First-principles data

When CdAs$_{2}$O$_{6}$ in P-31m (uniaxially strained by +2.25% along [0001]) is calculated with PBEsol, the energy relative to the unstrained cell is 2.188 meV/atom and the uniaxial stress, positive in tension is 3.110 GPa.
We ran PET-OMat-S (machine-learned potential) on B2NAs in P-4m2 (at 6 GPa) and found that its volume is 9.4 Å³ per atom.
We ran BKS (force field) on alpha-quartz SiO$_{2}$ in P3$_{1}$21 ((0001)-plane biaxial strain: +1%) and found that its energy relative to the unstrained cell is 0.733 meV/atom and its mean in-plane stress, positive in tension is 0.907 GPa.
When perovskite KMgF$_{3}$ in Pm-3m is calculated with PBE, the shear modulus (Hill average) is 43.06 GPa, the Young's modulus (Hill average) is 106.3 GPa, the elastic constant C11 is 122.5 GPa, the elastic constant C12 is 38.62 GPa, the elastic constant C44 is 43.83 GPa and the Poisson's ratio (Hill average) is 0.234. Experimentally, KMgF3 (Pm-3m) has a shear modulus of 47 GPa (cubic perovskite), a C11 of 138.5 GPa (298 K, ultrasonic pulse superposition), a C12 of 43.6 GPa, a C44 of 49.83 GPa and a Poisson's ratio of 0.233 (cubic perovskite, 293 K, Hill average of single-crystal elastic constants, ultrasonic pulse).
When CaMgS2 in P4/mmm is calculated with PBEsol+D3(BJ), the electron effective mass is 0.33 electron masses.
We ran WC on rock salt SnS and found that its volume is 23.8 Å³ per atom. In the lab, SnS (Fm-3m) shows a volume of 24.39 Å³/atom (diffraction).
We ran MS2 on B1 KH (remark: without LO-TO splitting) and found that its highest zone-center phonon is 486 cm⁻¹.
When hexagonal close-packed Mg (P = 1 GPa) is calculated with PET-OMAD-S (machine-learned potential), the bulk modulus is 39 GPa. Experimentally, Mg (hcp, P63/mmc) at ambient pressure has a bulk modulus of 35 GPa (298 K).
We ran PBEsol on HfWN$_{2}$ in P-6m2 (remark: doubtful) and found that its resistivity from phonons at 300 K (in the basal plane) is 24.17 μΩ cm, its resistivity from phonons at 300 K (along c) is 233.2 μΩ cm, its electron-phonon coupling constant λ is 0.147 and its electrons' mean free path at 300 K is 13.45 nm.
When AgHF$_{2}$ in R-3m is calculated with PBE (remark: doubtful), the hole mass (harmonic mean over directions) is 5.117 m_e.
We ran PBEsol on HSE06 bands+SOC on antifluorite Na$_{2}$Se ((110)-plane biaxial strain: +1%) and found that its electron mobility at 300 K (mean over directions) is 96.79 cm²/(V s), its electron mobility at 300 K (in the strained plane, on average) is 96.47 cm²/(V s) and its electron mobility at 300 K (normal to the strained plane) is 97.44 cm²/(V s).
When AgPb$_{3}$ in Pm-3m is calculated with PBE, the bulk modulus is 46 GPa.